First-principles data

DFT (PBE) gives t-tellurium (-1% equibiaxial strain in (0001)) a volume of 34.6 Å³ per atom. In the lab, unstrained Te (P3221) shows a volume of 33.77 Å³/atom (diffraction). DFT (PBEsol) predicts that Nb4MnC2S4 [P2/m] (under uniaxial strain of +2% in the [100] direction) has a volume of 14.0 Å³ per atom. DFT (PBEsol) gives monoclinic Y$_{2}$ZrO$_{5}$ [C2/c] (+2.25% equibiaxial strain in (001)) a volume of 14.3 Å³ per atom. MACE-MPA-0 (machine-learned potential) gives TaWGe2 [P4/mmm] a volume of 17.1 Å³ per atom.